LiOsSn2O6 (space group Fm-3m) | DFT-PBE | frequency of the lowest Γ-point optical mode (negative values denote imaginary frequencies) -193.6 cm⁻¹
ordered TiGa0.5Al0.5 (space group Cmmm), +1.5% strain along [010], no Poisson relaxation | DFT-PBE (remark: without LO-TO splitting) | highest-frequency Γ mode without LO–TO splitting 319 cm⁻¹
titanium chromium nitride Ti2CrN3 (space group P-3m1), [1-100], [0001] shear strain component = +4.5% | PET-OMat-S (machine-learned potential) | total energy per atom referenced to zero strain 8.519 meV/atom | shear stress 6.694 GPa
ZrCuSiAs (space group P4/nmm), -1% biaxial strain in the (001) plane | DFT (r2SCAN) | lattice parameter a 3.614 Å | cell parameter along the c axis 9.808 Å | density ρ 6.682 g/cc | avg. NN distance rNN 2.576 Å | shortest center-to-vertex distance in the Cu coordination polyhedron 2.499 Å | largest Cu–ligand distance in the first coordination shell 2.556 Å [measured: unstrained ZrCuSiAs (P4/nmm): a = 3.661, c = 9.604 Å (powder X-ray diffraction)]
Zn4SSeTe2 (space group P3m1) | MACE-MPA-0 (machine-learned potential) | volume 25.9 Å³ per atom
CdZn3S3Se (space group Cm), +0.8% biaxial strain in the (001) plane | DFT (LDA) | electron effective mass m* 0.12 m0
8H-ZnS | DFT (r2SCAN) | volume 19.6 Å³ per atom [measured: volume 19.71 Å³/atom (8-layer polytype, diffraction)]
W2RuAl5 (space group P4/mmm), +3.38% shear strain between [100] and [001] | DFT (LDA) | DOS within ~0.2 eV of EF 0.569 states/eV per atom | shear stress 3.489 GPa